First-principles data

With HSE06, we obtain for Sn$_2$BiGaSe$_2$S$_3$ (space group Cm) (on the lattice of Sn2BiSbSe2S3) a calculated bandgap of 1.15 eV. Calculations on AgInTeSe (space group P1) (P1 order with 58% unlike pairs) with HSE06 yield a calculated bandgap of 0.90 eV. With rev-vdW-DF2, we obtain for VZr$_2$Pt$_2$S$_{10}$ (space group P$\bar{3}$m1) a calculated bandgap of 0.00 eV. As measured, unstrained Ge2SSe (alloy, Pnma) has a band gap of 1.38 eV (polarised absorption and photoreflectance). Calculations on Ge2SSe (space group Pmn21) (+1.6% biaxial strain in the (010) plane) with GW (G0W0@PBE) yield a calculated bandgap of 1.49 eV. With HSEsol+SOC, we obtain for Hf3TiCr2Si4 (space group Amm2) a calculated bandgap of 0.00 eV. With SCAN, we obtain for B11 TiAu (space group P4/nmm) (+1.6% uniaxial strain along [001], other dimensions held) a calculated bandgap of 0.00 eV. Calculations on Ru$_2$Co$_2$Al$_7$ (space group C2/m) with rSCAN yield a calculated bandgap of 0.00 eV. Calculations on SnSiSSe$_3$ (space group P2$_1$/m) with HSE12 yield a calculated bandgap of 1.59 eV.